Calculated properties

UAsTe [I4/mmm] / HSE03 / net magnetic moment: 0.7 μB/atom; vs measured: saturation moment per atom 0.43 μB (magnetization)
PtVSe2Te2 [P-3m1], in the unit cell of TaPtSe2Te2 / vdW-DF-cx / net magnetic moment: 0.2 μB/atom
1T-vanadium ditelluride, uniaxial [0001] strain of +1% / DFT (LDA) / net magnetic moment: 0.2 μB/atom
Fe2Sb3 [R-3c] / v2-sregTM / net magnetic moment: 0.3 μB/atom
Ti2ZrMoSe8 [C2/m] / rVV10 / net magnetic moment: 0.1 μB/atom
MnBa2TeO6 [P4/mmm], 67% unlike-species pairs, P4/mmm ordering / DFT-PBEsol / net magnetic moment: 0.3 μB/atom
Ni7V [Fm-3m], +1% (001) biaxial strain / DFT-PBEsol / net magnetic moment: 0.2 μB/atom
RePd5Ge [P4/mmm], on the lattice of RePd5Si / DFT-PBEsol / net magnetic moment: 0.2 μB/atom
SnFeLaN [P4/nmm], FM spin arrangement / DFT-PBEsol / net magnetic moment: 0.5 μB/atom
BaV2SnO6 [P4/mmm] / r2SCAN+rVV10 / net magnetic moment: 0.2 μB/atom
AgFe2Se2 [I4/mmm] / DFT-HSE06 / net magnetic moment: 1.2 μB/atom
VHf2S4Se2 [P3m1] / HSE06+D3(BJ) / net magnetic moment: 0.1 μB/atom
InCo6Ni [P4/mmm] / DFT-HSE06 / net magnetic moment: 1.4 μB/atom
NiPt2Fe3 [C2/m], under an applied pressure of 9 GPa / DFT-r2SCAN / net magnetic moment: 1.7 μB/atom
Co5Mn4 [I4/mmm], +3.6% [100] uniaxial strain, lateral dimensions fixed / DFT-PBEsol / net magnetic moment: 2.0 μB/atom
IrCo5Ag2 [Amm2], +1% uniaxial strain along [001], other dimensions held / DFT-HSE06 / net magnetic moment: 1.4 μB/atom
La2MnZnAs2S2 [P-4m2], +1% biaxial strain in the (100) plane, other dimensions held / HSEsol / net magnetic moment: 0.0 μB/atom
CrVTiN3 [P3m1] / DFT-r2SCAN (remark: not the ground state) / net magnetic moment: 0.7 μB/atom
SbTiO3 [R3m] / DFT-PBEsol / net magnetic moment: 0.2 μB/atom
NiAg [Pmma] / DFT-PBEsol / net magnetic moment: 0.1 μB/atom
Cu3Ni4Co [P2/m] / PBEsol+SOC / net magnetic moment: 0.4 μB/atom
PdPtCo6 [P4/mmm], uniaxial [110] strain of +2.4% / r2SCAN-L / net magnetic moment: 1.4 μB/atom
Mo2NbTiO6 [R3], under an applied pressure of 10 GPa / DFT-r2SCAN / net magnetic moment: 0.3 μB/atom
IrFeSc2 [P4/mmm] / MN15-L / net magnetic moment: 0.3 μB/atom
V2WHf2Se10 [P-3m1] / DFT-HSE06 / net magnetic moment: 0.1 μB/atom
MnTa2S2Se4 [P3m1], ↑↓↑↓ spin stacking of (0001) planes / rev-vdW-DF2 / net magnetic moment: 0.0 μB/atom
GaFe6Ge [P4/mmm] / WC / net magnetic moment: 1.7 μB/atom
BiMnCsCl6 [P312] / DFT (LDA) / net magnetic moment: 0.6 μB/atom
Al2GaFe5 [I4/mmm] / DFT-r2SCAN (remark: doubtful: it relaxed to a cell whose proportions differ from the given one's by over 8%) / net magnetic moment: 1.5 μB/atom
manganese aluminum boride MAB phase, uniaxial [001] strain of +2% / HISS (remark: doubtful: the cells may be in different spin or electronic states, so their differences needn't come from the stated change) / net magnetic moment: 1.2 μB/atom
AuTmGe [P6_3mc] / HISS / net magnetic moment: 0.7 μB/atom
Al8Fe4La [I4/mmm], FM spin arrangement / OFR2 / net magnetic moment: 0.5 μB/atom